First-principles data

TaNbO<sub>2</sub>S<sub>2</sub> (space group Cm, No. 8), under biaxial strain of +2.4% in the (100) plane | PBE+D3(BJ) | calculated energy band gap: 0.00 eV
matlockite-type BiOI, under biaxial strain of +1.6% in the (001) plane | PET-OMAD-S+D3(BJ) (machine-learned potential) | strain energy per atom: 4.311 meV atom⁻¹ | average in-plane stress (tensile positive): 1.908 GPa
Li3Hg (space group Fm-3m), -0.8% biaxial strain in the (110) plane | MACE-MPA-0 (machine-learned potential) | strain energy per atom: 0.378 meV atom⁻¹ | average in-plane stress (tensile positive): -0.434 GPa
Pb<sub>8</sub>SSe<sub>7</sub> (space group Amm2, No. 38) | rev-vdW-DF2 | atomic volume: 29.1 A^3/atom
MgCeLuGe2 (space group Cmmm) | PBE | density of electronic states g(E) within roughly 0.2 eV on either side of the Fermi level: 1.328 states/eV per atom | spin polarization P close to the Fermi level: 64.80 % | maximum site-projected spin moment: 0.472 Bohr magnetons
GaAl<sub>2</sub>As<sub>3</sub> (space group Imm2, No. 44), biaxially strained by +3% in the (001) plane, cell otherwise fixed | rev-vdW-DF2 | harmonic mean of the directional hole effective masses: 0.139 m_e
pyrargyrite (Ag<sub>3</sub>SbS<sub>3</sub>) (space group R3c, No. 161) | HSE06 | calculated energy band gap: 1.74 eV; vs experiment: band gap 1.91 eV (single crystal, 300 K, optical absorption edge)
Mo<sub>2</sub>V<sub>2</sub>S<sub>7</sub>Te (space group P3m1, No. 156), under biaxial strain of -2% in the (0001) plane | PBE+D3(BJ) | density of electronic states g(E) within roughly 0.4 eV on either side of the Fermi level: 0.376 states/eV per atom | spin polarization P close to the Fermi level: -16.67 % | maximum site-projected spin moment: 0.710 Bohr magnetons | strain energy per atom: 10.77 meV atom⁻¹ | average in-plane stress (tensile positive): -4.788 GPa
Zr<sub>4</sub>CN<sub>3</sub> (space group Cmmm, No. 65), under uniaxial strain of +2% in the [001] direction | PET-OMAD-S (machine-learned potential) | strain energy per atom: 4.463 meV atom⁻¹ | uniaxial normal stress (compression negative): 6.156 GPa
rocksalt SnTe (space group Fm-3m, No. 225) | PET-OMAD-S (machine-learned potential) | atomic volume: 31.0 A^3/atom; vs experiment: volume 31.11 Å³/atom (diffraction)
Pb<sub>2</sub>ScNbO<sub>6</sub> (space group P4/mmm, No. 123) | HSE06 | calculated minimum direct band gap: 2.427 eV; vs experiment: Pb2ScNbO6 (alloy, Pm-3m): band gap 3.2 eV (optical absorption edge)
TiWAl (space group P-6m2, No. 187) | PET-OMat-S (machine-learned potential) | ΔE<sub>f</sub>: -0.04 eV per atom
BaTi2O5 (space group C2/m), -3% biaxial strain in the (001) plane | PBE | distance from O to its farthest first-shell neighbor: 2.231 Å | out-of-plane strain ε<sub>⊥</sub> for the (001) orientation: 4.913 %
MgZn<sub>3</sub>S<sub>4</sub> (space group Pm, No. 6), ε = +2.4% along [010], all other strain components zero | RPBE | strain energy per atom: 3.668 meV atom⁻¹ | uniaxial normal stress (compression negative): 2.144 GPa
NaVS2 (space group P-3m1) | HSE06 | magnetic moment: 0.50 Bohr magnetons per atom
GaSe, sheet, +2.4% biaxial strain in its plane | PBE (remark: without LO-TO splitting) | maximum zone-center phonon frequency (no LO-TO splitting): 290 cm-1